Formula; Space group; Theory; Volume per atom [Å3/atom]; expt.
ordered Sb2Se1.5Te1.5; P-1; PBE+D3(BJ); 29; -
HfO8SiSn2; Immm; PBE; 12; -
hexagonal close-packed yttrium; -; PET-MAD-S 1.6 (machine-learned potential); 34; volume = 33.01 Å³/atom (diffraction)
HfTi2N3; P-3m1; PBE; 10; -